## Sr3HfCr2O9 (C2/m)
PBE+U results
maximum local spin moment: 2.090 Bohr magnetons

## K3Ca2SbO6 (Fddd)
MACE-MPA-0+D3(BJ) (machine-learned potential) results
isotropic shear modulus μ (Hill approximation): 48.80 GPa
Hill Young's modulus EH: 121.1 GPa
Poisson's ratio (Voigt–Reuss–Hill average): 0.241
aggregate compressional wave velocity VP: 6.103 km/s
isotropic aggregate VS: 3.567 km/s
Debye temperature ΘD from the average sound velocity: 477.8 K

## Ca2SrP2O8 (R-3m), +3.6% uniaxial strain along [0001]
r2SCAN meta-GGA results
calculated energy band gap: 6.01 eV

## TaTiO4 (Cmmm), biaxial ε∥ = +1.5%, (100) plane
DFT (PBE) results
mean atomic volume: 11.7 Å3/atom

## Fe5Co4Pd (P4/mmm), biaxial ε∥ = +1%, (001) plane
DFT (PBEsol) results
magnetic moment per atom: 2.11 μ_B/atom

## TiMoRu2Si2 (Pmc21), constrained to the TiMoCo2Si2 lattice
DFT (PBEsol) results
average distance from each atom to its closest neighbor: 2.346 Å
average Ru-site bond length (4 nearest neighbors): 2.285 Å

## Ba2SrZr3O9 (P4/mmm)
DFT (PBE) results
elastic modulus C33: 297.1 GPa
elastic modulus C44: 78.20 GPa
Poisson's ratio (Voigt–Reuss–Hill average): 0.250
aggregate compressional wave velocity VP: 6.838 km/s
isotropic aggregate VS: 3.946 km/s
Debye temperature ΘD from the average sound velocity: 529.9 K

## InGa2AlO6 (R3), -1.5% biaxial strain in the (0001) plane
DFT (PBEsol) results
remark: doubtful
hole effective mass (harmonic mean over directions): 2.333 m_0

## TaVO4 (Pmn21)
SevenNet-0 (machine-learned potential) results
remark: without LO-TO splitting
highest phonon wavenumber at q = 0 (without LO–TO splitting): 760 1/cm

## Cu2FeGeS4 (Fmm2), [010], [001] shear strain component = +4.5%
mBJ results
maximum local spin moment: 3.337 Bohr magnetons
experiment: unstrained Cu2FeGeS4 (I-42m): ordered moment = 3.5 μB (for Fe, 4.2 K, powder neutron diffraction)

## In2GaAs3 (Cc)
PBEsol+D3(BJ) results
mean atomic volume: 25.8 Å3/atom

## marcasite-type chromium diantimonide
DFT (PBEsol) results
remark: not the ground state
mean atomic volume: 21.3 Å3/atom
experiment: volume = 22.59 Å³/atom (diffraction)